Calculated properties

According to Boltzmann equation in the hybrid HSE06, wurtzite ZnTe has a share of the lattice thermal conductivity that is tunnelling between modes at 300 K by the Boltzmann equation in HSE06 of 0.28 %, a ratio of the best direction's lattice thermal conductivity to the worst's at 300 K by the Boltzmann equation in HSE06 of 1.04, a lattice thermal conductivity in its worst direction at 300 K by the Boltzmann equation in HSE06 of 14.88 W/(m K), a mean width of the phonons, as a share of their frequency, at 300 K by the Boltzmann equation in HSE06 of 0.96 % and a mean lattice thermal conductivity in HSE06 at 300 K of 15.07 W/(m K). Experiment gives ZnTe (F-43m) a thermal conductivity of 0.18 W/(cm K), or 18 W/(m K) (300 K, lattice part).
According to r2SCAN, In8 Pd1 Sc2 [P4/mmm] has a ratio of the second-greatest to the greatest of the three principal plasma energies of 1, a share of sunlight that a flat surface absorbs of 33 %, a transmittance of daylight through a film 10 nm thick of 17 %, a plasmonic quality −ε1/ε2 at 633 nm of 0.36, a reflectance at 633 nm of 67 % and a contrast of the reflectance between polarisations at 633 nm of 2 points.
According to r2SCAN, Al1 Mg3 Rh4 [Im-3m] has a shear modulus of 83 GPa and a Young's modulus of 210 GPa.
At the r2SCAN level, Al4 Er1 Ni1 [Cmcm] shows a mean ε2 of the transitions between bands from 800 to 2500 nm of 37.7, a mean absorption of a small sphere in water from 700 to 1350 nm of 4.6 μm² per μm³ and a mean absorption of a small sphere in water from 400 to 700 nm of 11.6 μm² per μm³.
At the r2SCAN level, La1 N3 V1 [P1] shows a magnetic moment of 0.00 μB per atom.
According to r2SCAN, Fe1 Ni2 O6 Sb1 [R3] has a magnetic moment of 0.00 μB per atom.
According to r2SCAN+rVV10, Sr2MgAs2 [Ibam] has a volume of 28.2 Å³ per atom.
According to r2SCAN, the (0001) surface of La3Cu2 [R-3] has a surface energy of 0.79 J/m².
At the r2SCAN+rVV10 level, the (100) surface of Ag2CdSnTe4 [I-4] (remark: perhaps lowered by a distortion) shows a surface energy of 0.47 J/m².
At the HSEsol level, ZnSb2O4 [P42/mbc] (remark: without LO-TO splitting) shows a highest zone-center phonon of 770 cm⁻¹. In the lab, ZnSb2O4 (P42/mbc) shows a highest zone-centre phonon of 676 cm⁻¹ (micro-Raman).
At the r2SCAN level, the (321) surface of HoTl [Pm-3m] shows a surface energy of 0.90 J/m².
According to r2SCAN with the gap of HSE06, with independent particles, In1 Sc1 Te3 [Cmc2_1] has a highest principal long-wave refractive index of 3.12 and an energy of the single oscillator that stands for its dispersion of 3.4 eV.
According to r2SCAN, Ho3 Ni2 Sn3 [Cmcm] has a bulk modulus of 93 GPa.
According to r2SCAN, Al5 Ba5 Cd1 [P-6m2] has a formation energy of -0.30 eV per atom.
According to AMSET (on r2SCAN's bands), Cs2GeI2Cl4 [I4/mmm] has a mobility of electrons in the photodiode of 11.5 cm²/(V s) and a mobility of holes in the photodiode of 3.1 cm²/(V s).
According to HSE06+D3, Br6 Hf1 Ni1 [R3] (temperature: 300) has a share of the heat-carrying phonons' scattering that is by four-phonon collisions at 300 K by the Boltzmann equation in HSE06 of 8.8 % and a free path beyond which half of the heat is carried at 300 K by the Boltzmann equation in HSE06 of 21.0 nm.
At the r2SCAN level, Sb2 Si1 Ti1 Zr4(110) surface [I4/mcm] shows a work function of 3.98 eV.
At the AMSET without the carriers' screening of phonons (r2SCAN's bands fitted to HSE06's, with spin-orbit coupling) level, ordered Cd0.2Zn0.8Se [I-4m2] shows a mobility of electrons at 900 K by AMSET of 90 cm²/(V s), a peak power factor with electrons at 900 K by AMSET of 5.1 μW/(cm K²), a Seebeck coefficient with 10¹⁹ electrons per cm³ at 900 K by AMSET of -198 μV/K, a peak figure of merit with electrons at 900 K for an assumed lattice of 0.35, a mobility of electrons at 900 K by AMSET along the second-best axis of 92 cm²/(V s) and a rate at which polar phonons scatter electrons in the pure crystal at 900 K of 118.4 per ps.
At the Boltzmann equation in r2SCAN+rVV10 level, Sc2 Se1 Si1 [Cmcm] (remark: without scattering by electrons; metallic, and in good metals electrons carry most of the heat; the lattice part leaves out scattering by electrons, so may be too high) shows a ratio of the best direction's lattice thermal conductivity to the worst's at 300 K by the Boltzmann equation in r2SCAN of 3.21, a lattice thermal conductivity in its worst direction at 300 K by the Boltzmann equation in r2SCAN of 6.51 W/(m K), a mean lattice thermal conductivity at 300 K by the Boltzmann equation in r2SCAN of 15.74 W/(m K) and a mean lattice thermal conductivity in r2SCAN with dispersion forces at 300 K in grains of 20 nm of 6.11 W/(m K).
According to r2SCAN, Al1 Mn3 V2 [P-3m1] has a largest atomic moment of 3.02 μB, a magnetisation of 0.59 T and a size of the spin polarisation at Fermi level of 57 %.
According to Boltzmann equation in r2SCAN, CuAu-ordered InAlAs2 [P-4m2] has a share of the lattice thermal conductivity that is tunnelling between modes at 300 K by the Boltzmann equation in r2SCAN of 0.20 %, a ratio of the best direction's lattice thermal conductivity to the worst's at 300 K by the Boltzmann equation in r2SCAN of 1.36, a lattice thermal conductivity in r2SCAN at 300 K in the worst direction of 20.5 W/(m K), a mean width of the phonons, as a share of their frequency, at 300 K by the Boltzmann equation in r2SCAN of 0.44 % and a mean lattice thermal conductivity at 300 K by the Boltzmann equation in r2SCAN of 25.44 W/(m K).
According to Meep, on r2SCAN, Ag8 Pd3 [C2/m] has a wire grid's extinction ratio at 365 nm of 18.8 dB and a wire grid's transmittance at 365 nm of 63 %.
At the r2SCAN level, Ba7 N6 Si1 [Pbcn] shows a calculated band gap of 1.39 eV.
At the isotropic Eliashberg theory in r2SCAN level, ε-NiIn shows a superconducting temperature by isotropic Eliashberg theory of 0.0 K.
At the Boltzmann equation in r2SCAN level, Ca1 O4 Sc2 [Cmcm] shows a share of the lattice thermal conductivity that is tunnelling between modes at 300 K by the Boltzmann equation in r2SCAN of 5.19 %, a ratio of the lattice thermal conductivity in r2SCAN at 300 K in the best direction to that in the worst of 1.62, a lattice thermal conductivity in r2SCAN at 300 K in the worst direction of 8.48 W/(m K), a mean width of the phonons, as a share of their frequency, in r2SCAN at 300 K of 1.6 % and a mean lattice thermal conductivity at 300 K by the Boltzmann equation in r2SCAN of 10.81 W/(m K).
At the r2SCAN level, cubic La2O3 [Ia-3] (remark: without LO-TO splitting) shows a highest zone-center phonon of 512 cm⁻¹. As measured, La2O3 (P-3m1) has a highest zone-centre phonon of 408 cm⁻¹ (single crystal, Raman spectroscopy).
At the r2SCAN+rVV10 level, B4 MgSe shows a formation energy of -1.45 eV per atom. Measurements on MgSe (NaCl type (B1), Fm-3m) find a formation enthalpy of -272 kJ/mol, or -1.41 eV/atom (298 K).
According to r2SCAN, Na2Mg(CO3)2 [R-3] has a lattice thermal conductivity in its best direction at 300 K by the Boltzmann equation in r2SCAN of 3.51 W/(m K).
According to r2SCAN, Hf3 La1 N4 [P6_3/mmc] has a bulk modulus of 216 GPa.
According to phonons at Γ and the response to a field (r2SCAN), B2 C1 S1 [I-42d] has a static permittivity, as AMSET was given it of 8.9 and a polar phonon's effective energy of 116 meV.
According to Meep, on r2SCAN with the gap of HSE06, Cl3 K1 Mn1 [Pnma] has a wire-grid extinction ratio at 365 nm of 0.0 dB and a wire-grid transmittance at 365 nm of 96 %.
At the derived from AMSET without the carriers' screening of phonons (r2SCAN's bands fitted to HSE06's, with spin-orbit coupling), and from the phonons' Boltzmann equation (r2SCAN) level, Ba3 P14 [P2_1/c] shows a peak figure of merit with holes at 900 K for the lattice scaled from 300 K of 0.355.